We ran DFT-HSE06 on Na2O4S (I-4) and found that its computed smallest direct band-gap energy E_g,dir is 7.24 eV. We ran DFT-PBE on N2O3Sr6 (C2/m) and found that its computed smallest direct band-gap energy E_g,dir is 0.17 eV. When As2Zn (P21/c) is calculated with DFT-HSE06, the computed smallest direct band-gap energy E_g,dir is 0.94 eV. Experimentally, it has a band gap of 1.05 eV (monoclinic, exciton optical spectroscopy). We ran DFT-r2SCAN on ordered K0.75Na0.25SrBi (P-3m1) and found that its computed smallest direct band-gap energy E_g,dir is 0.08 eV. When RbSbTe2 (R-3m) is calculated with DFT-HSE06, the computed smallest direct band-gap energy E_g,dir is 1.63 eV. When B3O6Y (C2) is calculated with DFT-HSE06, the computed smallest direct band-gap energy E_g,dir is 6.90 eV. We ran DFT-HSE06 on Cs2F6KSb (R3) and found that its computed smallest direct band-gap energy E_g,dir is 5.86 eV. When O5SbV (Cmcm) is calculated with DFT-HSE06, the computed smallest direct band-gap energy E_g,dir is 3.33 eV. We ran DFT-HSE06 on ordered Mg0.5Zn0.5O (I41/amd) and found that its computed smallest direct band-gap energy E_g,dir is 4.89 eV. In the lab, Mg0.5Zn0.5O (alloy, P63mc) shows a band gap of 4.5 eV (film). We ran DFT-HSE06 on AlO6Sn2Ta (P-31c) and found that its computed smallest direct band-gap energy E_g,dir is 4.08 eV, its computed band gap with SOC is 3.44 eV, its theoretical density is 5.13 g cm⁻³ and its E_compound − E_competing phases is 34 meV atom⁻¹. When GeI4Li2 (P-3m1) is calculated with DFT-HSE06, the computed smallest direct band-gap energy E_g,dir is 2.96 eV and the computed band gap with SOC is 2.51 eV. We ran DFT-HSE06 on Ba2F6Sr (Immm) and found that its computed smallest direct band-gap energy E_g,dir is 8.75 eV, its theoretical density is 4.70 g cm⁻³ and its E_compound − E_competing phases is 11 meV atom⁻¹. When NbOCl2 (C2) is calculated with DFT-HSE06, the computed smallest direct band-gap energy E_g,dir is 1.96 eV. We ran DFT-HSE06 on SrI2 (Pnma) and found that its computed smallest direct band-gap energy E_g,dir is 4.86 eV. When GaI5Sn2 (I4/mcm) is calculated with DFT-HSE06, the computed smallest direct band-gap energy E_g,dir is 1.89 eV. When LiTi2N3 (Immm) is calculated with DFT-HSE06, the computed smallest direct band-gap energy E_g,dir is 1.79 eV. When Pb2In2IBr5 (P1) is calculated with DFT-HSE06, the computed smallest direct band-gap energy E_g,dir is 3.05 eV. When tetragonal F2Zn is calculated with DFT-HSE06, the computed smallest direct band-gap energy E_g,dir is 6.19 eV. In experiments on it, the band gap is 7.0 eV. When AgAlSe4Sn (I-4) is calculated with DFT-HSE06, the computed smallest direct band-gap energy E_g,dir is 2.09 eV and the computed band gap with SOC is 1.97 eV. In the lab, AgAlSe4Sn (tetragonal) shows a band gap of 1.85 eV. We ran DFT-HSE06 on Ag2Na4Se3 (Immm) and found that its computed smallest direct band-gap energy E_g,dir is 2.69 eV and its theoretical density is 3.71 g cm⁻³. We ran DFT-HSE06 on K2O3S (P-3m1) and found that its computed smallest direct band-gap energy E_g,dir is 6.57 eV. We ran DFT-HSE06 on Cu3O4V (I-42m) and found that its computed smallest direct band-gap energy E_g,dir is 2.01 eV. When Cu3O4V (I-42m) is measured, the optical gap is 1.17 eV (roughly, at an unstated temperature, by diffuse reflectance, on a powder). We ran DFT-HSE06 on BaCoH6Na (P63mc) and found that its computed smallest direct band-gap energy E_g,dir is 4.43 eV. When Br4GaK3 (Pm-3m) is calculated with DFT-HSE06, the computed smallest direct band-gap energy E_g,dir is 3.22 eV. We ran DFT-r2SCAN on GeO4Po (I41/a) and found that its computed smallest direct band-gap energy E_g,dir is 3.70 eV. We ran r2SCAN+rVV10 on Mg2Nb2O9Zn2 (P-3c1) (spin polarization neglected) and found that its computed smallest direct band-gap energy E_g,dir is 3.87 eV. When KLiO (Cmce) is calculated with DFT-HSE06, the computed smallest direct band-gap energy E_g,dir is 4.27 eV. We ran DFT-HSE06 on CsHfO3Rb (Cmcm) and found that its computed smallest direct band-gap energy E_g,dir is 4.96 eV. When wolframite-type ScTaO4 (P2/c) is calculated with DFT-HSE06, the computed smallest direct band-gap energy E_g,dir is 5.84 eV. When CCl2Hg3NS (I4/mmm) is calculated with DFT-HSE06, the computed smallest direct band-gap energy E_g,dir is 3.64 eV. When CaCl6K2Sn (Fm-3m) is calculated with DFT-HSE06, the computed smallest direct band-gap energy E_g,dir is 4.37 eV. We ran HSE06+D3 on FNa3S (Pm-3m) and found that its computed smallest direct band-gap energy E_g,dir is 4.18 eV, its theoretical density is 2.52 g cm⁻³ and its E_compound − E_competing phases is 31 meV atom⁻¹.